Hf3SnO8 [P2] by PBEsol+D3(BJ)-ATM => volume 11.9 Å³/atom
Mn₂InGa₂ intermetallic [Cmmm] by BEEF-vdW (remark: not the ground state) => volume 17.2 Å³/atom
Al4As3Sb [P3m1] by DFT-r2SCAN => volume 24.4 Å³/atom
La2PtAg [P4/mmm] by TM => volume 25.2 Å³/atom
rhombohedral As₂Te₃, +0.8% biaxial strain parallel to (0001) by r²SCAN+rVV10 => volume 28.4 Å³/atom; vs observed: unstrained As2Te3 (C2/m): volume = 28.45 Å³/atom (diffraction)
AuZn₂ intermetallic [C2/m] by DFT-PBEsol => volume 15.0 Å³/atom
bismuth indium oxide (BiInO₃) [R3c] by BEEF-vdW => volume 15.2 Å³/atom; vs observed: BiInO3 (Pna21): volume = 13.99 Å³/atom (diffraction)
LiGePSe [R3m] by DFT-r2SCAN => volume 21.5 Å³/atom